When orthorhombic CuPt3O4 (space group Cmmm) is calculated with r²SCAN, the shear modulus μ is 46 GPa and the tensile modulus is 127 GPa.

We ran r²SCAN on La16FeIr7O48 (space group P-1) (remark: the magnetic order is undecided) and found that its largest atom-resolved magnetic moment is 2.34 Bohr magnetons, its μ0M is 0.06 T and its lowest energy among non-FM spin configurations, referenced to FM is -9 meV per magnetic atom.

We ran r2SCAN, of the electrons alone, at long wavelengths on triclinic Al2O2(TeO3) (space group P-1) and found that its n_max − n_min is 0.061 and its refractive index (RI) is 1.923.

We ran PBE0 on Cu3VO4 (space group I-42m) and found that its calculated bandgap is 2.53 eV. Measurements on it find an optical gap of 1.17 eV (roughly, at an unstated temperature, by diffuse reflectance, on a powder).

When the (111) surface of IrGe2 (space group Fm-3m) is calculated with r²SCAN, the γ_surf is 0.84 J/m^2.

When HfTaC2 (space group R-3m) is calculated with r2SCAN, with faces that a learned potential relaxed and DFT didn't, the nanoparticle formation energy ΔEf at a size of 5 nm, using slab models relaxed only with a machine-learned interatomic potential is -0.702 eV atom⁻¹.

When monoclinic Fe3Al4(100) surface (space group C2/m) is calculated with r²SCAN, the E_vac − EF is 4.15 eV.

We ran a fit to the RPA's screening (on r2SCAN's bands) on AlVO4 (space group P3121) and found that its range-separation parameter μ is 1.26 Å⁻¹.

When orthorhombic K2PdAs2 (space group Cmcm) is calculated with r2SCAN+rVV10, the calculated bandgap is 0.85 eV.

We ran r²SCAN on tetragonal ScVRu2(001) surface (space group P4/mmm) and found that its γ_surf is 2.37 J/m^2.

When tetragonal Ba2Pt (space group P4_2/mnm) is calculated with r²SCAN, the ΔEf is -0.72 eV atom⁻¹.

When trigonal Sr4Sn5As6 (space group P3m1) is calculated with r2SCAN+rVV10, the ΔEf is -0.74 eV atom⁻¹.

We ran r²SCAN on cubic Mg17Si12 (space group I-43m) and found that its shear modulus μ is 7 GPa and its tensile modulus is 20 GPa.

We ran HSE06 on orthorhombic Gd7HfV7SiO32 (space group I222) and found that its calculated bandgap is 4.01 eV.

When monoclinic Y11CrW12O48 (space group P2/m) is calculated with r2SCAN+U, the shear modulus μ is 84 GPa and the tensile modulus is 220 GPa.

When the (041) surface of V3C (space group Cmcm) is calculated with r²SCAN, the γ_surf is 2.92 J/m^2.

We ran r2SCAN+rVV10 on monoclinic NiGaS2Cl (space group Cc) and found that its mass density is 3.80 g cm⁻³, its energy above the convex hull of competing phases is 8 meV/atom, its atomisation energy per atom is 3.94 eV atom⁻¹ and its DOS at EF is 0.00 per eV per atom.

When rhombohedral Rb2PbTiO4 (space group R3m) is calculated with r²SCAN, the magnetic moment is 0.00 μB per atom.

We ran r²SCAN on the (10-14) surface of ZnGe(BO3)2 (space group R-3) and found that its ionisation energy is 7.58 eV.

We ran r²SCAN on a dilute Cu solute in HfZr2WC4 (space group P63/mmc) and found that its Cu solution energy E_sol is 2.75 eV, its solution enthalpy ΔH_sol of Cu at the solid solubility limit is 2.75 eV, its misfit volume of Cu is 10.6 Å³ and its heat of solution at saturation minus that from the element is 0.00 eV.

When trigonal Li4Ba3SrAs4 (space group P-3m1) is calculated with r²SCAN, the calculated bandgap is 1.32 eV.

When hexagonal Mo3B2S9 (space group P-62m) is calculated with HSE06, the calculated Eg^dir is 1.73 eV and the calculated band-gap energy (incl. SOC) is 1.72 eV.

When Li12CH16 (space group I-43m) is calculated with r²SCAN, the ΔEf is -0.34 eV atom⁻¹.

When cubic ThS (space group Fm-3m) is calculated with r2SCAN+rVV10, the magnetic moment is 0.00 μB per atom.

When trigonal ScHf2N3 (space group P-3m1) is calculated with r²SCAN, the surface energy of the most stable facet and termination is 1.64 J/m^2 and the work function of the most stable termination of the lowest-energy surface is 1.93 eV.

We ran r²SCAN on Sr6CrTi5IrV11O48 (space group P1) and found that its mass density is 3.78 g cm⁻³, its energy above the convex hull of competing phases is 14 meV/atom and its atomisation energy per atom is 6.04 eV atom⁻¹.

We ran r2SCAN+rVV10 on tetragonal Cs2HfSBr4 (space group P4/mmm) and found that its incompressibility is 18 GPa.

We ran r2SCAN+rVV10 on cubic ScHf3P4 (space group Pm-3m) and found that its mass density is 8.20 g cm⁻³, its atomisation energy per atom is 6.30 eV atom⁻¹ and its DOS at EF is 0.36 per eV per atom.

We ran r2SCAN+U on KSr5Mn6O18 (space group P63/mcm) and found that its mass density is 5.14 g cm⁻³, its energy above the convex hull of competing phases is 29 meV/atom and its DOS at EF is 0.34 per eV per atom.

When hexagonal Cs3Hf12N16 (space group P-6) is calculated with r2SCAN+rVV10 (remark: the magnetic order is undecided), the magnetic moment is 0.10 μB per atom.

When cubic Li3TaO4 (space group I-43m) is calculated with G₀W₀@r2SCAN (with r2SCAN's spin-orbit coupling added), the calculated minimum direct band gap (G0W0+SOC) is 7.13 eV and the calculated energy of the minimum direct gap above Eg in G₀W₀ with SO coupling is 0.00 eV.

When orthorhombic MnFe2Ge2 (space group Pmma) is calculated with r²SCAN, the incompressibility is 111 GPa.